perovskite zinc metagermanate (Pnma) by r2SCAN+rVV10 => atomic volume 9.2 Å³/atom
barium titanium tin sulfide Ba4Ti3SnS12 (I4mm) by DFT (PBEsol) => atomic volume 22.5 Å³/atom
Te2SeSO8 (Cm) by hybrid DFT (HSE06) => atomic volume 15.6 Å³/atom
intermetallic NbAg2 (P6/mmm) by r2SCAN+D3(BJ)+SOC => atomic volume 16.8 Å³/atom
YAlO3 (Imma) by MACE-MPA-0 (machine-learned potential) => atomic volume 10.4 Å³/atom; vs lab value: YAlO3 (P63/mmc): volume = 12.34 Å³/atom (diffraction)
gallium aluminum arsenide GaAl2As3 (P6_3mc) by PET-OMat-S (machine-learned potential) => atomic volume 23.6 Å³/atom
titanium vanadium silicide Ti2V2Si3 (C2/m) by DFT (r2SCAN) => atomic volume 14.3 Å³/atom
intermetallic CaPdIn6 (P4/mmm) by PET-OMat-S (machine-learned potential) => atomic volume 26.4 Å³/atom
intermetallic RbNa2Au3Bi2 (R-3m) by DFT (r2SCAN) => atomic volume 28.3 Å³/atom
intermetallic NbPt6Ni2 (C2/m) by MACE-MPA-0 (machine-learned potential) => atomic volume 14.9 Å³/atom
intermetallic AgAu3In8 (P422) by DFT (PBEsol) => atomic volume 21.7 Å³/atom
Sr4Li4Cu3AgO8 (Pm) by SevenNet-0 (machine-learned potential) => atomic volume 14.9 Å³/atom